Crystal  Symmetry  System  Method  Theoretical VBM–CBM gap [eV]  experimental value
PtPd3Ni4(100)  I4/mmm, No. 139  7.5 Å slab  r²SCAN+rVV10  0.00  -
HfZr2TiN4  P3m1, No. 156  -  HSE06 hybrid DFT  0.00  -
Ti5In2Sn  I4/mmm  -  HISS  0.00  -
SrGeV2O8(100)  C2/m, No. 12  4.2 Å slab  DFT (PBEsol)  1.11  -
MnAgIn2Se2S2  Fmm2, No. 42  -  HSE06 hybrid DFT  0.00  -
LaRh2CoGa4(11-20)  R-3m, No. 166  8.3 Å slab  DFT (PBEsol)  0.00  -
SrRuIrSi2(100)  I-4m2, No. 119  6.2 Å slab  HSE06 hybrid DFT  0.00  -
Ti4Ru  R-3m, No. 166  -  vdW-DF-cx  0.00  -
Cd2Ga8P8SeS  Pm, No. 6  -  HSE06 hybrid DFT  2.27  -
MnCo2Ge  I4/mmm, No. 139  -  r2SCAN meta-GGA  0.00  MnCo2Ge (L21 Heusler, Fm-3m): band gap = 0 eV (metallic, no gap)
Hf4NbMoC2N4  P1  -  AM05  0.00  -
TiPt4  -  thin (001)-oriented layer, film thickness ~14 Å, plane indexed on the ordered lattice, Ir replacing the outermost Pt atoms  r2SCAN meta-GGA  0.00  -
Rb2NiSb2  -  (100) film, about 7 Å thick (on the ordered crystal's own axes), with P for the outermost Sb  HSE12  1.70  -
Sc3Pt2(10-10)  P-3m1, No. 164  15.7 Å slab  r²SCAN+rVV10  0.00  -
La6InSn2(10-10)  P-62m, No. 189  22.6 Å slab  r2SCAN meta-GGA  0.00  -
Zr2Pt2Ga(010)  C2/c, No. 15  11.2 Å slab  HSE06 hybrid DFT  0.00  -